Experimentally, unstrained MnBaSb2 (D023, I4/mmm) has a = 4.53, c = 24.34 Å. According to DFT-PBEsol, MnBaSb2 in I4/mmm, #139 (+3% (001) biaxial strain) has a unit-cell parameter a of 4.509 Å, a c of 23.31 Å, a density of 6.106 g/cm³, an average nearest-neighbor distance of 3.034 Å, a minimum first-shell coordination distance d_min of Mn of 2.704 Å and a first-shell Mn bond distance (max.) of 2.704 Å.

According to DFT-PBEsol, SnGe in P-6m2 (+2% biaxial strain in the (11-20) plane) has a unit-cell parameter a of 4.359 Å, a c of 7.247 Å, a density of 5.414 g/cm³, an average nearest-neighbor distance of 2.583 Å, a minimum first-shell coordination distance d_min of Sn of 2.660 Å and a first-shell Sn bond distance (max.) of 2.882 Å.

According to DFT-PBEsol, GaAl2N3 in Immm (+0.8% uniaxial strain along [100]) has a unit-cell parameter a of 2.929 Å, a unit-cell edge length b of 4.091 Å, a c of 8.727 Å, a density of 5.263 g/cm³, an average nearest-neighbor distance of 2.033 Å and a minimum first-shell coordination distance d_min of N of 2.027 Å.

At the DFT (LDA) level, a two-dimensional (2D) nanosheet of W2NbS6 (uniaxially strained by -2.4% along a shortest lattice vector) shows a unit-cell parameter a of 3.110 Å, a unit-cell edge length b of 16.66 Å, an average nearest-neighbor distance of 2.384 Å, an out-of-plane distance between the outermost atoms of 3.135 Å, a minimum first-shell coordination distance d_min of Nb of 2.407 Å and a first-shell Nb bond distance (max.) of 2.452 Å.

According to DFT-PBEsol, Te2Se7 in P1, #1 (under 1 GPa pressure) has a unit-cell parameter a of 6.637 Å, a unit-cell edge length b of 6.667 Å, a c of 6.708 Å, a density of 6.013 g/cm³, an average nearest-neighbor distance of 2.521 Å and a minimum first-shell coordination distance d_min of Se of 2.478 Å.

Experimentally, unstrained Al3Zr3C5 (P63/mmc) has a = 3.347, c = 27.642 Å (powder, X-ray diffraction) and a density of 5.02 g/cm³ (ceramic). At the DFT-PBE level, Al3Zr3C5 in P6_3/mmc, #194 (ε_[1-100] = -0.5%, uniaxial) shows a unit-cell parameter a of 3.345 Å, a c of 27.72 Å, a density of 5.113 g/cm³, an average nearest-neighbor distance of 2.146 Å, a minimum first-shell coordination distance d_min of C of 1.933 Å and a first-shell C bond distance (max.) of 2.381 Å.

At the DFT-PBE level, ZrHf2GeO8 in P-4m2, #115 (under 1.5 GPa pressure) shows a unit-cell parameter a of 3.539 Å, a c of 10.65 Å, a density of 8.075 g/cm³, an average nearest-neighbor distance of 2.016 Å and a mean bond length between the Ge site and its 4 nearest neighbours of 1.978 Å.

Measurements on SiO2 (C2221) find a = 5.034, b = 8.755, c = 8.212 Å (diffraction, on the paper's own axes). Measurements on unstrained SiO2 (α-tridymite, C2221) find a density of 2.26 g/cm³. At the DFT-PBEsol level, orthorhombic tridymite (SiO2) in C222_1, #20 (ε_[010] = +3%, uniaxial) shows a unit-cell parameter a of 4.992 Å, a unit-cell edge length b of 9.106 Å, a density of 2.130 g/cm³, an average nearest-neighbor distance of 1.614 Å, a minimum first-shell coordination distance d_min of Si of 1.609 Å and a first-shell Si bond distance (max.) of 1.620 Å.